Calculated properties

ScZr2C3 in I4/mmm was studied in PET-OMAD-S (machine-learned potential) (remark: without LO-TO splitting), where its highest zone-center phonon equals 592 cm-1.
A neutral rubidium vacancy (V_{Rb}) in Cl6CsRbSn in F-43m (36-atom cell) was studied in DFT (PBEsol), where its mean outward shift of the defect site's first shell of neighbours equals 0.087 Å and its largest shift of a host atom equals 0.090 Å.
Within DFT-LDA, B3 MgO is found to have a shear modulus (Hill average) of 47.23 GPa, a Young's modulus (Hill average) of 126.6 GPa, an elastic constant C11 of 158.1 GPa, an elastic constant C12 of 118.8 GPa and an elastic constant C44 of 83.71 GPa. As measured, MgO (Fm-3m) has a shear modulus of 130.8 GPa and a Young's modulus of 310 GPa (ceramic, 298 K).
a (11-20)-oriented C2HfSi surface in R3m (6.6 Å film) was studied in DFT (PBE), where its calculated smallest direct gap equals 0.846 eV.
A tin-for-aluminum substitution (Sn_{Al}) in AlGaO3 in R3c (1 in 8) was studied in r2SCAN meta-GGA, where its calculated widest gap near the Fermi level equals 3.941 eV and its calculated gap between filled and empty levels equals 0.000 eV. In experiments on AlGaO3 (alloy, R-3c), the band gap is 6.45 eV (film, XPS energy-loss onset).
a (100)-oriented B2CoFe surface in Pmn21 (6.0 Å film) was studied in DFT (PBE), where its work function equals 4.98 eV.
a (11-20)-oriented AlAsGaSb surface in R3m (4.2 Å film) was studied in r2SCAN meta-GGA, where its ionization potential equals 5.43 eV.
A thin (001)-oriented layer of AgCuSn (about 13 Å thick) was studied in r2SCAN meta-GGA, where its work function equals 4.53 eV.
A neutral scandium self-interstitial (Sc_{i}) in InO6Sc2Y in R3 (40-atom cell) was studied in DFT (PBEsol), where its net spin moment of the cell equals 1 μB and its largest spin moment on one atom equals 0.130 μB.
A neutral O interstitial in L12 MnZn3 in Pm-3m (32-atom cell) was studied in DFT (PBE) (remark: not the ground state; doubtful), where its net spin moment of the cell equals 21.95 μB and its largest spin moment on one atom equals 3.189 μB.
Co in Fm-3m was studied in DFT (PBEsol), where its density of states within about 0.2 eV of the Fermi level equals 1.140 states/eV per atom, its mean Fermi velocity equals 3.760 10⁵ m/s, its spin polarisation near the Fermi level equals -73.15 % and its largest spin moment on one atom equals 1.668 μB. When Co (cubic close-packed (fcc), nanocrystalline, Fm-3m) is measured, the ordered moment is 1.8 μB (film, 21.6 nm, for Co, 300 K, SQUID magnetometry).
A thin (110)-oriented layer of V (about 11 Å thick) was studied in DFT (PBEsol), where its work function equals 5.03 eV.
a (100)-oriented GeIrPd surface in P4/nmm (7.7 Å film) was studied in RPBE, where its work function equals 4.55 eV.
Within DFT-LDA, a neutral Ti vacancy (next to 2 C and 4 N) in Ti2CN in P4/mmm (32-atom cell) is found to have a density of states within about 0.4 eV of the Fermi level of 0.249 states/eV per atom.
Al substituting for Zn in Sr2ZnN2 in I4/mmm (1 in 5) was studied in revPBE+D3(BJ), where its net spin moment of the cell equals 0.925 μB and its largest spin moment on one atom equals 0.055 μB.
The (110) surface of zinc-blende GaP in F-43m (5.8 Å film) was studied in HSE06@PBE, where its calculated band gap equals 0.99 eV. Experiment gives GaP (F-43m) a band gap of 2.24 eV (p-type).
Within mBJ, Ga substituting for In (site 4 of 4) in In4P3As in R3m (1 in 16) is found to have a calculated widest gap near the Fermi level of 1.114 eV and a calculated gap between filled and empty levels of 1.114 eV.
a (110)-oriented Al3Cu surface in P4/mmm (9.8 Å film) was studied in EAM (force field), where its surface energy equals 1.13 J/m2.
Within DFT (PBEsol), a neutral aluminum vacancy (V_{Al}) in ordered Ga0.5Al0.5Sb in P-4m2 (32-atom cell) is found to have a mean outward shift of the defect site's first shell of neighbours of -0.349 Å and a largest shift of a host atom of 0.360 Å.
Within DFT (PBE), an indium-for-zirconium substitution (In_{Zr}) in cubic BaO3Zr in Pm-3m (1 in 8) is found to have a lattice constant a of 4.237 Å, a mean distance from the doped site to its 6 nearest neighbours of 2.177 Å and a change in volume per atom of 0.631 %.
Within DFT (PBEsol), a (010)-oriented ordered Hf0.5Ti0.5C surface in Pmmn (9.1 Å film) is found to have a density of states within about 0.2 eV of the Fermi level of 0.158 states/eV per atom.
AlBiV in P3112 was studied in vdW-DF-cx, where its density of states within about 0.2 eV of the Fermi level equals 0.628 states/eV per atom, its spin polarisation near the Fermi level equals 33.01 % and its largest spin moment on one atom equals 0.650 μB.
GeMg2O6Ti in R3 was studied in DFT (PBE), where its volume equals 10.5 Å³/atom.
Within DFT (PBEsol), Sr2PbO4-type Cd2O4Sn is found to have a volume of 12.7 Å³/atom. Experimentally, it has a volume of 12.51 Å³/atom (diffraction).
TiCoCu2 in Pmmm was studied in MACE-MPA-0 (machine-learned potential), where its volume equals 12.8 Å³/atom.
Within DFT-LDA, a (10-10)-oriented HgS surface in P63mc (11.0 Å film) is found to have an electron affinity of 5.18 eV.
CdCs2O6SSe in R3m was studied in SevenNet-l3i5+D3(BJ) (machine-learned potential), where its volume equals 18.5 Å³/atom.
A silver-for-magnesium substitution (Ag_{Mg}) (site 1 of 2) in MgS in P63mc (1 in 16) was studied in r2SCAN meta-GGA, where its calculated widest gap near the Fermi level equals 3.252 eV and its calculated gap between filled and empty levels equals 0.000 eV.
An aluminum-for-hafnium substitution (Al_{Hf}) in Ge2HfSn in R3m (1 in 7) was studied in DFT (PBE), where its density of states within about 0.4 eV of the Fermi level equals 0.334 states/eV per atom.
The (11-20) surface of WC-type NbN in P-6m2 (5.9 Å film) was studied in DFT (PBEsol), where its surface energy equals 3.17 J/m2.
A bismuth-for-sulfur substitution (Bi_{S}) (site 4 of 5) in a sheet of MoS5SeW2 (1 in 15) was studied in DFT (PBEsol), where its net spin moment of the cell equals 0.955 μB and its largest spin moment on one atom equals 0.203 μB.
AlInO3 in R3c was studied in SevenNet-l3i5 (machine-learned potential), where its lowest optical phonon at the zone centre (negative if imaginary) equals 145.2 cm⁻¹.